DFT results

MoSeS (space group P-3m1), +3.6% biaxial strain in the (0001) plane by PBE+D3(BJ) (remark: doubtful) => average electronic part of the relative permittivity 14.32, polarization-averaged long-wavelength refractive index 3.784
3R-molybdenum(IV) sulfide, -3% biaxial strain in the (0001) plane by PBE+D2 => average electronic part of the relative permittivity 12.71 [expt.: unstrained MoS2 (P63/mmc): electronic permittivity 15.2 (single crystal, in the basal plane, oscillator fit to polarized infrared reflectance)]
wurtzite gallium(III) phosphide (space group #186), +1% uniaxial strain along [1-100] by GGA-PBEsol (remark: doubtful) => average electronic part of the relative permittivity 10.40, polarization-averaged long-wavelength refractive index 3.226 [expt.: unstrained GaP (F-43m): electronic permittivity 9.04 (300 K), refractive index 3.2 (298 K)]
SrHfO3 (space group Amm2) by GGA-PBEsol => average electronic part of the relative permittivity 4.420, polarization-averaged long-wavelength refractive index 2.102
GaAl2P3 (space group #156), -2.4% biaxial strain in the (0001) plane by GGA-PBEsol => average electronic part of the relative permittivity 8.952
rock-salt RbBr (space group Fm-3m) by r²SCAN => average electronic part of the relative permittivity 2.407, polarization-averaged long-wavelength refractive index 1.551, extraordinary minus ordinary refractive index 0.000 [expt.: electronic permittivity 2.33, refractive index 1.532 (at 2000 nm)]
CsCl-type CsBr (space group Pm-3m) by PBE+D3(BJ) => average electronic part of the relative permittivity 3.038, polarization-averaged long-wavelength refractive index 1.743, extraordinary minus ordinary refractive index 0.000 [expt.: electronic permittivity 2.78 (square of refractive index), refractive index 1.662 (single crystal)]
ScIn3N4 (space group P3m1) by GGA-PBEsol (remark: doubtful) => average electronic part of the relative permittivity 9.348, polarization-averaged long-wavelength refractive index 3.057
Cd4S3Se (space group #6) by GGA-PBEsol (remark: doubtful) => average electronic part of the relative permittivity 6.646, polarization-averaged long-wavelength refractive index 2.578 [expt.: CdSe0.25S0.75 (alloy, P63mc): refractive index 2.32 (film, transmission)]
MgCdZnTe3 (space group #156) by GGA-PBEsol (remark: doubtful) => average electronic part of the relative permittivity 7.879, polarization-averaged long-wavelength refractive index 2.807
CuAu-ordered Ga2PAs (space group #115), +0.5% uniaxial strain along [001] by GGA-PBEsol (remark: doubtful) => average electronic part of the relative permittivity 12.28
Ag2Sc2TeSe3 (space group #42) by GGA-PBEsol (remark: doubtful) => average electronic part of the relative permittivity 8.041, polarization-averaged long-wavelength refractive index 2.836
Al4TeSe2S (space group #156) by PBE+D3(BJ) (remark: doubtful) => average electronic part of the relative permittivity 7.079
MgZnTe2 (space group #156), +3% biaxial strain in the (11-20) plane by GGA-PBEsol (remark: doubtful) => average electronic part of the relative permittivity 7.336, polarization-averaged long-wavelength refractive index 2.708
Mg2Cd2Se3Te (space group P3m1) by GGA-PBE (remark: doubtful) => average electronic part of the relative permittivity 6.173
LiNbO2 (space group P63/mmc), -0.5% biaxial strain in the (0001) plane by GGA-PBEsol => average electronic part of the relative permittivity 8.550
zinc blende scandium mononitride by GGA-PBE => average electronic part of the relative permittivity 6.646, polarization-averaged long-wavelength refractive index 2.578, extraordinary minus ordinary refractive index 0.000 [expt.: ScN (Fm-3m): electronic permittivity 8.3 (film, spectroscopic ellipsometry), refractive index 2.46]
rubidium chloride (space group #221) by GGA-PBE => average electronic part of the relative permittivity 2.586, polarization-averaged long-wavelength refractive index 1.608, extraordinary minus ordinary refractive index 0.000 [expt.: RbCl (Fm-3m): refractive index 1.51 (at 589 nm, cation coordination 6, mean if anisotropic); RbCl (rock-salt, Fm-3m): electronic permittivity 2.19 (square of optical refractive index)]
MgZnO2 (space group #115) by PBE+U+D3(BJ) => average electronic part of the relative permittivity 3.708
CaMgAsI (space group #25) by GGA-PBEsol (remark: doubtful) => average electronic part of the relative permittivity 5.472, polarization-averaged long-wavelength refractive index 2.339
CdZnS2 (space group #156), +2% uniaxial strain along [0001], other dimensions held by GGA-PBEsol (remark: doubtful) => average electronic part of the relative permittivity 6.247, polarization-averaged long-wavelength refractive index 2.499
MgCd2STe2 (space group #44) by GGA-PBE (remark: doubtful) => average electronic part of the relative permittivity 7.123, polarization-averaged long-wavelength refractive index 2.669
CsBa2PBr2 (space group #187) by LDA (remark: doubtful) => average electronic part of the relative permittivity 5.205, polarization-averaged long-wavelength refractive index 2.281
wurtzite lithium chloride, +1.6% uniaxial strain along [0001], other dimensions held by GGA-PBEsol => average electronic part of the relative permittivity 2.475 [expt.: unstrained LiCl (Fm-3m): electronic permittivity 2.78]